First-principles data

Q: What does HSE give for InGaAlN3 [Cmc2_1]?
A: The theoretical band-gap energy is 2.61 eV.

Q: What does M11 give for Ge2N2O [Cmc2_1]?
A: The theoretical band-gap energy is 9.89 eV.

Q: What does RS-DDH give for BeInAlSeS3 [P1]?
A: The theoretical band-gap energy is 3.35 eV.

Q: What does M06 give for Al4P3As [P3m1]?
A: The theoretical band-gap energy is 3.14 eV.

Q: What does HSE give for ZnAl2Se4 [P-42m] (remark: doubtful: the differences between the cells may be largely numerical noise or rounding)?
A: The theoretical band-gap energy is 3.05 eV.
When ZnAl2Se4 (I-4) is measured, the band gap is 3.52 eV (at 13 K, by optical spectroscopy, on a single crystal).

Q: What does GAM give for SnGe6Si [R3m]?
A: The theoretical band-gap energy is 0.00 eV.

Task: estimate the GGA-PBEsol result for NbNiRhAl3 [I4/mmm].
Answer: theoretical band-gap energy 0.00 eV

Q: What does HSE12 give for TaWRu [Amm2]?
A: The theoretical band-gap energy is 0.00 eV.

Task: estimate the DD-r2SCANH result for K2CdSiTe4 [I-42m] (+1.2% shear strain between [110] and [001]).
Answer: theoretical band-gap energy 2.28 eV

Task: estimate the GGA-PBEsol result for Au2AsPO8 [C2] (+3.6% strain along [010], no Poisson relaxation) (remark: doubtful: two programs disagree under PBEsol).
Answer: theoretical band-gap energy 1.82 eV

Task: estimate the HSE03 result for NiCu8 [I4/mmm].
Answer: theoretical band-gap energy 0.00 eV

Task: estimate the HSEsol result for K3O4Br [I4/mmm].
Answer: theoretical band-gap energy 0.00 eV

Q: What does GGA-PBEsol give for LiYSe2 [R-3m]?
A: The theoretical band-gap energy is 1.35 eV.

Q: What does WC give for Al4P2AsSb [Pmm2] (2 GPa)?
A: The theoretical band-gap energy is 0.38 eV.

Q: What does evGW@r2SCAN give for Sr2AlNbO6 [Fm-3m]?
A: The theoretical band-gap energy is 5.51 eV.

Task: estimate the HSE result for PtNi2Co3 [P4/mmm] (keeping the PtNi2Al3 lattice).
Answer: theoretical band-gap energy 0.00 eV